Calculated properties

Task: estimate the rev-vdW-DF2 result for Ir2Si in Pnma.
Answer: enthalpy of formation -0.4 eV per atom

Q: What does RPBE on r²SCAN geometries give for hafnium diboride in P6/mmm?
A: The enthalpy of formation is -1.0 eV per atom.
Experiment gives HfB2 (P6/mmm) a formation enthalpy of -1.135 eV/atom (298 K, fluorine bomb calorimetry).

Q: What does PBEsol on r²SCAN geometries give for titanium carbide in Fm-3m?
A: The enthalpy of formation (against diamond) is -0.9 eV per atom.

Q: What does RPBE//rev-vdW-DF2 give for C49 zirconium disilicide?
A: The enthalpy of formation is -0.6 eV per atom.
Experiment gives it a formation enthalpy of -162 kJ/mol.

Q: What does optB88-vdW//rev-vdW-DF2 give for Hf3Al2 in P4_2/mnm?
A: The enthalpy of formation is -0.3 eV per atom.

Q: What does optB88-vdW//rev-vdW-DF2 give for Ti6O in P-31c (remark: not checked against measurements)?
A: The enthalpy of formation is -0.9 eV per atom.

Q: What does r²SCAN+rVV10//rev-vdW-DF2 give for copper(I) iodide in P6_3mc (remark: not checked against measurements)?
A: The enthalpy of formation (from solid Cu and I₂ gas) is -0.4 eV per atom.

Task: estimate the rev-vdW-DF2 result for RhH in Fm-3m (remark: not checked against measurements).
Answer: enthalpy of formation 0.1 eV per atom

Q: What does optB88-vdW//rev-vdW-DF2 give for IrB in Cmcm (remark: not checked against measurements)?
A: The enthalpy of formation is -0.2 eV per atom.

Q: What does r²SCAN+rVV10 on rescaled r²SCAN geometries give for rhodium aluminide in Pm-3m?
A: The enthalpy of formation is -1.2 eV per atom.
In experiments on it, the formation enthalpy is -212.7 kJ/mol (powder, direct synthesis calorimetry).

Task: estimate the RPBE//rev-vdW-DF2 result for NbBr4 in C2/m (remark: not checked against measurements).
Answer: enthalpy of formation (from solid Nb and Br₂ gas) -0.9 eV per atom

Q: What does optB88-vdW//rev-vdW-DF2 give for Zr3Si in P42/n?
A: The enthalpy of formation is -0.5 eV per atom.
In experiments on it, the formation enthalpy is -0.564 eV/atom (single crystal, 298.15 K).

Task: estimate the RPBE//rev-vdW-DF2 result for Ru4Al13 in C2/m.
Answer: enthalpy of formation -0.5 eV per atom

Task: estimate the r²SCAN+rVV10//rev-vdW-DF2 result for divanadium phosphide in Pnma (remark: not checked against measurements).
Answer: enthalpy of formation (from solid V and black phosphorus) -0.9 eV per atom

Task: estimate the r²SCAN+rVV10//rev-vdW-DF2 result for tungsten oxytetrachloride in I4 (remark: not checked against measurements; has imaginary modes).
Answer: enthalpy of formation (from solid W and O₂ gas and Cl₂ gas) -1.4 eV per atom

Task: estimate the RPBE//rev-vdW-DF2 result for MoAl3 in C2/m.
Answer: enthalpy of formation -0.3 eV per atom

Q: What does RPBE//rev-vdW-DF2 give for alpha-diniobium carbide in Pnma (remark: not checked against measurements)?
A: The enthalpy of formation is -0.5 eV per atom.
In experiments on Nb2C (Co2N type), the formation enthalpy is -44.5 kcal/mol (298 K).

Task: estimate the rev-vdW-DF2 result for VZn3 in Pm-3m (remark: not checked against measurements).
Answer: enthalpy of formation -0.1 eV per atom

Q: What does RPBE//rev-vdW-DF2 give for antifluorite diiridium phosphide (remark: not checked against measurements)?
A: The enthalpy of formation (from solid Ir and black phosphorus) is -0.4 eV per atom.

Q: What does optB88-vdW//rev-vdW-DF2 give for anti-CdI2-type dititanium oxide (remark: not checked against measurements)?
A: The enthalpy of formation is -2.0 eV per atom.

Q: What does r²SCAN+rVV10//rev-vdW-DF2 give for L10 NiZn (remark: not checked against measurements)?
A: The enthalpy of formation is -0.3 eV per atom.

Q: What does r²SCAN+rVV10//rev-vdW-DF2 give for Ta3B4 in Immm (remark: not checked against measurements)?
A: The enthalpy of formation is -0.8 eV per atom.

Q: What does RPBE//rev-vdW-DF2 give for Pd2N in Pnnm (remark: not checked against measurements; counts from a falsely ferromagnetic state of an element; has imaginary modes)?
A: The enthalpy of formation is 0.7 eV per atom.

Q: What does optB88-vdW//rev-vdW-DF2 give for rhombohedral VI3 in R-3 (remark: not checked against measurements; open d shells are described poorly without a U)?
A: The enthalpy of formation (from solid V and I₂ gas) is -0.9 eV per atom.

Task: estimate the r²SCAN+rVV10//rev-vdW-DF2 result for HfF4 in C2/c (remark: not checked against measurements; has imaginary modes).
Answer: enthalpy of formation -4.1 eV per atom
In the lab, it shows a formation enthalpy of -4.002 eV/atom (monoclinic, 298 K).

Q: What does optB86b-vdW on r²SCAN geometries give for tungsten carbide in P-6m2?
A: The enthalpy of formation (against diamond) is -0.2 eV per atom.

Task: estimate the r²SCAN+rVV10//rev-vdW-DF2 result for tantalum pentaiodide in Pnma (remark: not checked against measurements).
Answer: enthalpy of formation (from solid Ta and I₂ gas) -0.9 eV per atom

Task: estimate the PBEsol on rescaled r²SCAN geometries result for ditungsten carbide in P-31m.
Answer: enthalpy of formation -0.1 eV per atom
As measured, W2C (phase not stated) has a formation enthalpy of -6.3 kcal/mol (298 K, combustion calorimetry).

Task: estimate the rev-vdW-DF2 result for niobium pentachloride in C2/m (remark: not checked against measurements; has imaginary modes).
Answer: enthalpy of formation -1.4 eV per atom
Measurements on it find a formation enthalpy of -797.1 kJ/mol (298 K).

Q: What does RPA@PBEsol//rev-vdW-DF2 give for orthorhombic PtSi in Pnma (remark: not checked against measurements)?
A: The enthalpy of formation is -0.6 eV per atom.
Experiment gives it a formation enthalpy of -120 kJ/mol (298.15 K).

Task: estimate the RPBE on rescaled r²SCAN geometries result for ruthenium aluminide in Pm-3m.
Answer: enthalpy of formation -0.6 eV per atom
Measurements on RuAl (Pm-3m) find a formation enthalpy of -120 kJ/mol, or -0.64 eV/atom.

Q: What does r²SCAN+rVV10//rev-vdW-DF2 give for zirconium dibromide in R-3 (remark: not checked against measurements; has imaginary modes; open d shells are described poorly without a U)?
A: The enthalpy of formation (from solid Zr and Br₂ gas) is -1.7 eV per atom.